Calculated properties

| crystal | space group | case | method | theoretical direct gap Eg,dir [eV] | measured |
|---|---|---|---|---|---|
| W4S3Se5 | P3m1 | P3m1-ordered, unlike-pair fraction 15% | PBE+D3(BJ) | 1.302 | - |
| Si4Ge3Sn | Pmm2 | - | HSEsol | 0.572 | - |
| Rb4ZnHgCl8 | Pm | - | PBEsol | 3.083 | - |
| YScO3 | P2/m | +1% biaxial strain in the (001) plane | LAK | 4.562 | - |
| Mg6CdZnO8 | P2/m | - | PBEsol | 2.719 | - |
| Mg2Cd3SeTe4 | Cm | +3% uniaxial strain along [010], other dimensions held | PBE | 1.063 | - |
| Cd2HgF6 | P-3m1 | - | PBE0@PBE | 4.730 | - |
| Hg4Zn4S5Se3 | Cm | +2% [100] uniaxial strain | WC | 0.570 | - |
| orthorhombic BaTiO3 | - | - | r2SCAN | 2.842 | BaTiO3 (tetragonal, P4mm): smallest direct gap = 3.05 eV (single crystal, 298 K, from k^2 extrapolation, optical absorption edge) |
| Lu2CdSe4 | Fd-3m | - | PBE+D3(BJ) | 0.588 | - |
| Al2SbAs | P-4m2 | - | PBE+D3 | 0.989 | - |
| Cs2PbSe3 | C2/m | - | PBE0 | 2.541 | - |
| Ga7As3Sb4 | Cm | - | HSE06 | 0.656 | - |
| MgCdHF3 | Cmcm | biaxially strained by +1% in the (001) plane | PBEsol | 4.442 | - |
| As2Se3 | - | 2D slab, with the lattice vectors of As2S3 | HSE06@PBE | 2.170 | - |
| CaMgNH | I41md | -0.75% biaxial strain in the (100) plane | r2SCAN0 | 3.757 | - |
| SiC | P3m1 | - | PBE | 2.861 | SiC (3C, F-43m): smallest direct gap = 6.0 eV (298 K) |
| CsCl-type CsAu | - | at p = 4 GPa | HSE06@PBE | 1.190 | - |
| Mg4CdZnAs4 | Pm | biaxially strained by -1.5% in the (100) plane | PBEsol+D3 | 0.430 | - |
| Ba2BiTaO6 | I4/m | - | PBEsol | 2.610 | Ba2BiTaO6 (R-3): band gap = 3.2 eV (film, 40 nm, optical absorption) |
| Mg2GaVP4 | I-4 | biaxially strained by -1% in the (100) plane | HSE06 | 1.318 | - |
| tetragonal GeO2 | - | biaxially strained by +1.5% in the (001) plane | GW (G0W0 from PBE) | 2.903 | unstrained GeO2 (rutile, P42/mnm): band gap = 4.6 eV |
| RbAuSe | Cmcm | +4.5% biaxial strain in the (001) plane | PBEsol | 1.912 | - |
| La2ScAlO6 | I4/m | biaxially strained by +3% in the (001) plane | HSE06 | 5.260 | - |
| CuC5N3H4S | P21 | at 4 GPa | HSE06 | 2.389 | - |
| ZB GaAs | - | biaxially strained by +3% in the (001) plane | SCAN | 0.203 | unstrained GaAs (zincblende, F-43m): band gap = 1.42 eV (300 K, spectroscopic ellipsometry) |
| CdSnO2 | P4/nmm | - | GLLB-SC | 2.055 | - |
| cubic perovskite BaZrO3 | - | +1.5% [001] uniaxial strain | mBJ | 4.373 | unstrained BaZrO3 (cubic perovskite, Pm-3m): smallest direct gap = 4.89 eV (UV-visible transmittance) |
| K4P3Cl3 | Cm | - | HSE06@PBE | 2.713 | - |
| SbBN2 | P-3m1 | - | PBE+D2 | 2.197 | - |
| TiZrO4 | P-4m2 | - | GW (G0W0 from PBE) | 3.879 | TiZrO4 (alloy, Pbcn): band gap = 3.65 eV (diffuse reflectance at room temperature) |
| SrGaSnH | P3m1 | - | LDA | 0.712 | - |